Computed values

Crystal; Space group; System; Functional; Remark; Result; expt.
RbNaSe (100); #129; d_slab = 12.0 Å; r2SCAN; -; electron affinity 1.69 eV; -
ordered Cs0.25Rb0.25K0.5Cl; #10; neutral Rb vacancy defect, periodic cell with 32 atoms; DD-RSH-CAM; -; "net spin moment of the cell 1 μB; largest spin moment on one atom 0.248 μB"; -
MgGa2 (0001); #194; d_slab = 6.8 Å; PBEsol; doubtful: the cells may differ in a second way, such as a distortion that only some of them made, so their differences needn't come from the stated change; work function 3.86 eV; -
antiperovskite Co3PdN; -; -; HSEsol; -; "density of states within about 0.4 eV of the Fermi level 0.185 states/eV per atom; spin polarisation near the Fermi level -69.06 %; largest spin moment on one atom 1.993 μB"; Co3PdN (Pm-3m): ordered moment 1.2 μB (film, for Co, magnetometry)
calcium carbonate-IIIb (100); -; d_slab = 8.7 Å; PBEsol; -; ionization energy 5.62 eV; -
Ca2HfO4; Pbam; (100) surface, 11.4 Å film; LDA; -; ionization energy 6.01 eV; -
SrMg2P2O8 (10-11); #147; d_slab = 7.8 Å; HSE06; -; electron affinity 1.55 eV; -
PtAg2Cu3; Cm; Au substituting for Pt, 1 in 9; BEEF-vdW; -; density of states within about 0.4 eV of the Fermi level 0.322 states/eV per atom; -
Sc4RhPt2Pd; #166; Ni-for-Pt substitution, on 1 of 8 sublattice sites; PBEsol; -; substitution energy 1.53 eV; -
Hf2GaSi2; C2/m; -; r2SCAN; -; "lattice constant a 8.525 Å; lattice constant c 3.759 Å; density 9.616 g/cm³; mean distance to the nearest neighbour 2.562 Å; mean distance from Hf to its 8 nearest neighbours 2.795 Å"; -
Sr2AlNbO6; Fm-3m; Se substituting for Nb, 1 in 4; PBEsol; -; substitution energy 8.78 eV; -
In2Al; #15; Ga-for-Al substitution, on 1 of 8 sublattice sites; PBEsol; -; density of states within about 0.4 eV of the Fermi level 0.407 states/eV per atom; -